Calculated properties

ZnSe by PBEsol -> volume per atom 22.3 Å3/atom [observed: volume 22.76 Å³/atom (diffraction)]
FeCoB2 (space group Pmn21) by PET-OMat-S (machine-learned potential) -> volume per atom 7.9 Å3/atom
orthorhombic SrF2 by LDA -> volume per atom 13.8 Å3/atom [observed: SrF2 (Fm-3m): volume 16.26 Å³/atom (diffraction)]
ZrVTe3S5 (space group P1, No. 1) by PBE (remark: doubtful: this method may have relaxed the cell to another structure than the given one) -> volume per atom 25.6 Å3/atom